DFT results

Cu3Zn in P63/mmc by DFT-r2SCAN -> lattice parameter along the a axis 5.136 Å, c 4.182 Å, density ρ 8.898 g/cm³, mean NN distance 2.553 Å, minimum distance between any two atoms 2.548 Å
rhombohedral PbSnSeTe in R-3m, As atom occupying a Te lattice site (As_Te) (next to 6 Pb), substitution level 1/8 by DFT-r2SCAN -> lattice parameter along the a axis 4.401 Å, c 43.29 Å, average distance from the dopant site to its 6 nearest neighbors 3.017 Å, volume change per atom -2.069 %
rhombohedral AuIn2Sn2Sb in R-3m by DFT-r2SCAN -> lattice parameter along the a axis 5.425 Å, c 18.18 Å, density ρ 8.448 g/cm³, mean NN distance 2.889 Å, minimum distance between any two atoms 2.711 Å
monoclinic YLuO3 in Cm, S atom occupying an O lattice site (S_O) (site 7 of 9), substitution level 1/18 by DFT-HSE06 -> lattice parameter along the a axis 14.39 Å, b 3.423 Å, c 8.592 Å, average distance from the dopant site to its 4 nearest neighbors 2.516 Å, volume change per atom 4.537 %
tetragonal Cu2HgSnTe4 in I-42m, vanadium atom occupying a Cu lattice site, substitution level 1/8 by DFT-r2SCAN -> lattice parameter along the a axis 6.311 Å, c 12.38 Å, average distance from the dopant site to its 4 nearest neighbors 2.686 Å, volume change per atom 1.780 %
rhombohedral P4N3Cl11 in R3, C atom occupying a N lattice site (C_N), substitution level 1/6 by DFT-r2SCAN -> lattice parameter along the a axis 10.85 Å, c 14.54 Å, average distance from the dopant site to its 2 nearest neighbors 1.683 Å, volume change per atom 0.946 %
monoclinic Hf2ZrSnSe8 in P2/m by rVV10 -> lattice parameter along the a axis 6.695 Å, b 3.821 Å, c 12.35 Å
tetragonal VPtPd6 in P4/mmm by DFT-PBEsol -> lattice parameter along the a axis 5.479 Å, c 3.820 Å, density ρ 12.81 g/cm³, mean NN distance 2.692 Å, mean nearest-neighbour (NN) distance of platinum for a coordination number of 12 2.752 Å
cubic MnAl in Pm-3m, Be atom occupying a Mn lattice site (Be_Mn), 6.25% Be doping by DFT-PBEsol -> lattice parameter along the a axis 2.911 Å, average distance from the dopant site to its 8 nearest neighbors 2.495 Å, volume change per atom -0.290 %
orthorhombic WPt2 in Immm, Si atom occupying a W lattice site (Si_W), substitution level 1/9 by DFT-r2SCAN -> lattice parameter along the a axis 2.768 Å, b 3.934 Å, c 8.327 Å, average distance from the dopant site to its 12 nearest neighbors 2.775 Å, volume change per atom -0.366 %
orthorhombic Cu3TaSe2Te2 in Cmm2, Ag atom occupying a Cu lattice site (Ag_Cu) (site 2 of 2), substitution level 1/12 by DFT-r2SCAN -> lattice parameter along the a axis 8.203 Å, b 8.443 Å, c 5.810 Å, average distance from the dopant site to its 6 nearest neighbors 2.811 Å, volume change per atom 1.947 %
hexagonal LaPd2Al3 in P6/mmm, In atom occupying an Al lattice site (In_Al), 11.1% In doping by DFT-r2SCAN -> lattice parameter along the a axis 5.521 Å, c 4.289 Å, average distance from the dopant site to its 8 nearest neighbors 2.810 Å, volume change per atom 2.084 %
tetragonal CaSc2In3 in P4/mmm by DFT-r2SCAN -> lattice parameter along the a axis 3.638 Å, c 10.96 Å
tetragonal BaMg2Si2 in I4/mmm by DFT-r2SCAN -> lattice parameter along the a axis 4.655 Å, c 11.01 Å [lab value: a = 4.65, c = 11.09 Å (diffraction)]
rhombohedral OsTlCl6 in R-3m by DFT-r2SCAN -> lattice parameter along the a axis 9.576 Å, c 8.249 Å
TiNb4Ge3 in I4/mcm by DFT-r2SCAN -> lattice parameter along the a axis 10.19 Å, c 5.054 Å, density ρ 8.066 g/cm³, mean NN distance 2.642 Å, minimum distance between any two atoms 2.527 Å